DFT results

1. ISSc (space group Pmmn, #59): PBE+D3 calculated electronic band gap 1.52 eV
2. Al3H6KO14S2 (space group R-3m, #166): SCAN elastic constant C33 79.1 GPa, elastic constant C44 46.7 GPa, elastic constant C66 71.2 GPa
3. cubic Cs2F6KMn: rev-vdW-DF2 V/N 18.5 Å³/atom
4. zincblende indium arsenide (space group F-43m, #216): optB88-vdW lattice constant a 6.168 Å; vs experiment: a = 6.058 Å (298 K)
5. Fe2Ge3 (space group P-4c2, #116): GGA-PBEsol net magnetic moment μ 0.00 μ_B/atom
6. Fe2GeO4 (space group Fd-3m): vdW-DF2 Fe spin magnetic moment m_s 3.42 Bohr magnetons; vs experiment: ordered moment 3 μB (for Fe, give or take 0.1, in a non-coplanar order with six propagation vectors, by neutron diffraction, on a single crystal)
7. sodium sulfite (Na2SO3) (space group P-3, #147): optB88-vdW V/N 13.1 Å³/atom; vs experiment: volume 13.10 Å³/atom (diffraction)
8. body-centered cubic barium: vdW-DF3-opt2 V/N 58.5 Å³/atom; vs experiment: volume 63.44 Å³/atom (300 K, diffraction)
9. 2H-tin disulfide (space group P-3m1, #164): HSEsol low-frequency dielectric constant 12.0; vs experiment: static permittivity 17.8 (in the basal plane, infrared reflectivity)
10. B2 ScIr (space group Pm-3m): rVV10 lattice constant a 3.250 Å; vs experiment: a = 3.206 Å (diffraction)
11. Hg3Se4Tl2 (space group C2/c, #15): LAK V/N 32.9 Å³/atom; vs experiment: volume 27.26 Å³/atom (293 K, diffraction)
12. C15 Fe2Y (space group Fd-3m, #227): B3LYP V/N 18.5 Å³/atom
13. B20 GeRu (space group P2_13, #198): r2SCAN0 calculated E_g^dir 1.52 eV; vs experiment: band gap 0.15 eV (B20 cubic, ceramic, electrical resistivity)
14. BaCuFSe (space group P4/nmm, #129): r²SCAN cohesive energy E_coh 4.59 eV/atom
15. α-aluminum oxyhydroxide: GGA-PBEsol elastic constant C33 275 GPa, elastic constant C44 93.9 GPa, elastic constant C66 128 GPa
16. o-terbium manganite: BEEF-vdW (remark: without LO-TO splitting) highest optical phonon frequency at Γ 611 cm⁻¹; vs experiment: highest zone-centre phonon 612.2 cm⁻¹ (powder, polarized micro-Raman at room temperature)